Simulation summary

As measured, Ag2S (P21/c) has a volume of 17.97 Å³/atom (diffraction). We ran r2SCAN+rVV10 on Ag2S (space group P4/nmm, tetragonal) and found that its volume is 21.5 Å3/atom.